{"compound": "CaMg5Bi4", "space_group": "P-3m1", "method": "r²SCAN", "average volume per atom [Å³/atom]": 28.9}
{"compound": "NiNb", "space_group": "P4/mmm", "method": "r²SCAN", "ρ(300 K) [micro-ohm cm]": 15.2, "experimental value": "NiNb (amorphous): resistivity 195 μΩ cm (metallic glass)"}
{"compound": "MgAl2HfN4", "space_group": "P2/m", "method": "GGA-PBEsol", "average volume per atom [Å³/atom]": 9.6}
{"compound": "Ca4AsP11", "space_group": "P1", "method": "GW (G₀W₀@PBE)", "calculated bandgap [eV]": 1.78}
{"compound": "MoWNb2", "space_group": "Cmm2", "method": "MACE-MPA-0 (machine-learned potential)", "average volume per atom [Å³/atom]": 17.0}
{"compound": "copper(I) tetrabromoaluminate", "space_group": "I-4", "method": "LDA", "bulk elastic modulus [GPa]": 17}
{"compound": "GeClBr", "space_group": "C2/m", "method": "rVV10", "remark": "doubtful: it relaxed to a cell whose proportions differ from the given one's by over 8%", "average volume per atom [Å³/atom]": 28.4}
{"compound": "Sn3AsO4F3", "space_group": "R3", "method": "GGA-PBEsol", "remark": "without LO-TO splitting", "maximum zone-center phonon frequency (no LO-TO splitting) [1/cm]": 808}
{"compound": "InGeGaTe3", "space_group": "I4mm", "system": "+2% biaxial strain in the (100) plane, other dimensions held", "method": "GGA-PBEsol", "remark": "without LO-TO splitting", "maximum zone-center phonon frequency (no LO-TO splitting) [1/cm]": 142}
{"compound": "K2WOCl5", "space_group": "I4mm", "system": "on the lattice of Rb2WOCl5", "method": "MACE-MPA-0 (machine-learned potential)", "lowest Γ-point phonon frequency excluding acoustic modes (imaginary reported as negative) [1/cm]": -40.35}
{"compound": "TiScO", "space_group": "P4/nmm", "method": "rVV10", "calculated bandgap [eV]": 0.00}
{"compound": "4H hexagonal silver", "method": "TM", "average volume per atom [Å³/atom]": 16.8, "experimental value": "volume 18.04 Å³/atom (diffraction)"}
{"compound": "SnThCs2S4", "space_group": "P2/m", "method": "GGA-PBEsol", "remark": "without LO-TO splitting", "maximum zone-center phonon frequency (no LO-TO splitting) [1/cm]": 284}
{"compound": "ScGeTe3", "space_group": "P-31m", "method": "HSE06+D3(BJ)", "calculated direct band gap [eV]": 1.280, "hole effective mass (harmonic mean over directions) [m₀]": 0.277, "shear modulus (VRH average) [GPa]": 22.83, "Young's modulus E in the Hill approximation [GPa]": 55.99, "single-crystal elastic constant C11 [GPa]": 87.52, "single-crystal elastic constant C12 [GPa]": 19.86}
{"compound": "Cu3AgCl4", "space_group": "I-42m", "system": "-0.8% biaxial strain in the (001) plane", "method": "LDA", "remark": "without LO-TO splitting", "maximum zone-center phonon frequency (no LO-TO splitting) [1/cm]": 266}
{"compound": "BaNi3Zn2", "space_group": "P6/mmm", "method": "MACE-MPA-0 (machine-learned potential)", "remark": "without LO-TO splitting", "maximum zone-center phonon frequency (no LO-TO splitting) [1/cm]": 204}
{"compound": "AlAgPtW", "space_group": "F-43m", "method": "SCAN", "remark": "doubtful: it includes the strain energy of another functional's geometry", "heat of formation [eV/atom]": 0.23}
{"compound": "Ag3ScY2O6", "space_group": "C2/m", "method": "MACE-MPA-0 (machine-learned potential)", "shear modulus (VRH average) [GPa]": 31.25, "Young's modulus E in the Hill approximation [GPa]": 84.82, "ν_H": 0.357, "polycrystalline longitudinal elastic wave velocity v_l [km s⁻¹]": 5.056, "speed of sound (shear waves, polycrystal) [km s⁻¹]": 2.384, "Debye temperature from elastic wave velocities [K]": 315.9}
{"compound": "TaLi3Te4", "space_group": "P-43m", "method": "HSE06", "calculated direct band gap [eV]": 2.819}
{"compound": "In3Pd2", "space_group": "P-3m1", "method": "GGA-PBEsol", "heat of formation [eV/atom]": -0.50, "experimental value": "formation enthalpy -285 kJ/mol (300 K, high-temperature direct drop calorimetry)"}
{"compound": "Zn4STe3", "space_group": "P3m1", "method": "r2SCAN+D3(BJ)", "hole effective mass (harmonic mean over directions) [m₀]": 0.293}
{"compound": "GaMgCaSr", "space_group": "F-43m", "method": "HSEsol", "remark": "without LO-TO splitting", "maximum zone-center phonon frequency (no LO-TO splitting) [1/cm]": 192}
{"compound": "zinc selenide", "space_group": "Fm-3m", "system": "+3% biaxial strain in the (001) plane", "method": "LDA", "average volume per atom [Å³/atom]": 18.3, "experimental value": "unstrained ZnSe (F-43m): volume 22.76 Å³/atom (diffraction)"}
{"compound": "LaYPt2B2N2", "space_group": "P4mm", "method": "r²SCAN", "phonon-limited basal-plane resistivity at 300 K [micro-ohm cm]": 37.45, "c-axis ρ_e-ph at 300 K [micro-ohm cm]": 32.40, "electron-phonon coupling constant λ": 0.759, "electron MFP at 300 K [nm]": 4.907}